According to PBEsol, the (001) surface plane of Tc₆GeSi [P4/mmm] has an E_vac − E_F of 4.59 eV. At the Boltzmann equation in r²SCAN level, ZrSnO4 [Cmmm] (temperature: 300) shows an isotropic average of the lattice thermal conductivity at room temperature at the r2SCAN level of 29.5 W/(m K), a lowest principal lattice thermal conductivity at room temperature from the phonon Boltzmann equation with r2SCAN force constants of 23.69 W/(m K), a max/min LTC anisotropy at room temperature (DFT-r2SCAN + BTE) of 1.66, a mean ratio of phonon line width to phonon frequency at room temperature (DFT-BTE, r2SCAN) of 1.30 % and a fraction of the phonon thermal conductivity carried by interband tunneling at room temperature (r2SCAN BTE) of 1.00 %. According to PBEsol, Cr₃VB₈ [Pm] has a density of 5.21 g/cm3, an energy above the lowest-energy combination of other phases of 36 meV per atom and a density of states at the Fermi level of 0.47 per eV per atom. According to r²SCAN, Ir₃Ba₂Si₅ [Ibam] has a density of 8.71 g/cm3, a crystal binding energy relative to isolated atoms of 5.49 eV per atom and a density of states at the Fermi level of 0.471 per eV per atom. At the HSE06 level, ZnHf2Zr3Ta2O16 [P-1] shows a theoretical smallest direct band-gap energy E_g,dir of 4.76 eV. According to r²SCAN+rVV10, ZrNb₂WO₂₀As₄ [P4] has a shear modulus μ of 57 GPa and an E-modulus of 135 GPa. According to r²SCAN, BN [F4̄3m] has a heat of formation of -1.30 eV per atom. Measurements on BN (F-43m) find a formation enthalpy of -266.9 kJ/mol (powder, 298.15 K, fluorine bomb calorimetry). According to r²SCAN+U, TiPtO₄ [Cmmm] (temperature: 300) has a maximum directional κ_L at room temperature from the r2SCAN+U phonon Boltzmann transport equation of 48.49 W/(m K), a directionally averaged isotopically pure lattice thermal conductivity κ_lat at room temperature from the Boltzmann transport equation with r²SCAN+U of 28.91 W/(m K), a four-phonon contribution to the total scattering rate of heat-carrying phonons at room temperature (BTE, r2SCAN+U) of 6.3 %, a mean free path at which the normalized cumulative κ_ph reaches 0.5 at room temperature in r²SCAN+U BTE calculations of 55.2 nm, an a-axis lattice thermal conductivity κ_lat at room temperature (r2SCAN+U, phonon BTE) of 18.44 W/(m K) and a r2SCAN+U phonon thermal conductivity in the b direction at room temperature from the Boltzmann transport equation of 19.12 W/(m K). At the r²SCAN level, Ru₅MgSc₄ [P4/mmm] shows a heat of formation of -0.39 eV per atom. According to HSE06, PbGeTe₂ [Pm] has a theoretical smallest direct band-gap energy E_g,dir of 1.23 eV. According to r²SCAN, KCu3AuTe2 [P4/nmm] has a bulk elastic modulus of 38 GPa. According to r²SCAN+rVV10, the (213̄1) surface plane of Tl₃SbS₃ [R3m] has an E_surf of 0.37 J/m². At the r²SCAN level, In₂Sr₂Ba₃Se₆ [R3̄m] shows a density of 4.85 g/cm3, an energy above the lowest-energy combination of other phases of 55 meV per atom and a crystal binding energy relative to isolated atoms of 4.17 eV per atom. According to r²SCAN, OsCaB₂ [Pnma] has a density of 8.49 g/cm3, an energy above the lowest-energy combination of other phases of 109 meV per atom, a crystal binding energy relative to isolated atoms of 5.92 eV per atom and a density of states at the Fermi level of 0.17 per eV per atom. According to r²SCAN, Cu₃Mg [Pm3̄m] has an atomic volume of 12.9 Å3/atom. At the AMSET without the carriers' screening of phonons (r²SCAN's bands fitted to HSE06's, with spin-orbit coupling) level, marcasite-type OsTe₂ (temperature: 300, bands: hse06, carriers: electrons, doping: 19) shows a μ_e (AMSET, 300 K) of 179 cm2/V·s, an AMSET electron mobility along the second-best axis at room temperature of 199 cm2/V·s, a relative contribution of polar optical phonons to electron scattering in the pure crystal at room temperature of 98 %, an electron POP scattering rate at room temperature (undoped crystal) of 22.1 per ps, an AMSET-calculated mobility at room temperature for an electron concentration of 10¹⁹ cm⁻³ of 118 cm2/V·s and an n-type electrical conductivity from AMSET at a carrier density of 10¹⁹ cm⁻³ and T = 300 K of 188 S/cm. According to r²SCAN+D4, ZrTeSe [P3m1] has a heat of formation of -1.32 eV per atom. At the Boltzmann transport at a constant relaxation time (r²SCAN's bands fitted to HSE06's, with spin-orbit coupling) level, SnRa₃O [Pm3̄m] (temperature: 300, bands: hse06, doping: 20) shows a CRTA Seebeck coefficient α at an n-type carrier density of 10²⁰ cm⁻³ and 300 K of -49 μV/K, a transport effective mass of electrons for n = 10²⁰ cm⁻³ at room temperature of 0.22 m_0, an n-type Fermi surface complexity factor N_v*K* at 10²⁰ cm⁻³ and 300 K of 2.1, a maximum n-type power factor at room temperature (τ = 10 fs) of 9.5 μW/(cm K²), a peak thermoelectric power factor (PF) for electrons along the most favorable axis at room temperature with a constant relaxation time of 10 fs of 9.5 μW/(cm K²) and an n-type power factor anisotropy at room temperature (best-axis peak over worst-axis value at the same doping) of 1.0. At the r²SCAN level, Li3Mn4CoNi4Ge4 [P-43m] shows a density of 7.00 g/cm3, an energy above the lowest-energy combination of other phases of 24 meV per atom, a crystal binding energy relative to isolated atoms of 3.85 eV per atom and a density of states at the Fermi level of 0.18 per eV per atom. At the PBEsol level, RuReSi₂ [Fm3̄m] shows an atomic volume of 12.7 Å3/atom. According to r²SCAN, AlZn₂CuTe₄ [I4̄] has a r2SCAN electronic dielectric constant of 8.19. According to r²SCAN, Zn6GeO8 [P-42m] (temperature: 300) has a r2SCAN Boltzmann-transport lattice thermal conductivity κ_l along the best-conducting direction at room temperature of 17.97 W/(m K), an isotope-pure κ_ph at room temperature, averaged over directions (BTE, r2SCAN) of 18.22 W/(m K), a relative weight of four-phonon processes in the scattering of heat-conducting phonons at room temperature (r2SCAN Boltzmann transport) of 8.9 %, a Λ_50 at room temperature (phonon BTE, r2SCAN) of 133.0 nm, a lattice thermal conductivity κ_a at room temperature from r2SCAN BTE calculations of 17.97 W/(m K) and a b-axis κ_l at room temperature obtained by solving the BTE with the r²SCAN functional of 17.97 W/(m K). At the r²SCAN level, RuRe₆W [P6̄m2] shows a heat of formation of 0.05 eV per atom. According to r²SCAN, Ag₄Lu [I4/m] has a r2SCAN square-wire resistivity ρ (w = 8 nm, T = 300 K) of 21.2 micro-ohm cm.